Calculated properties

KF (Fm-3m)
functional: PET-OMat-S (machine-learned potential)
average volume per atom: 19.9 Å³/atom
measured: volume = 19.11 Å³/atom (diffraction)

B2 RuZr (#221)
functional: PET-OMAD-S (machine-learned potential)
average volume per atom: 16.8 Å³/atom
measured: volume = 17.21 Å³/atom (diffraction)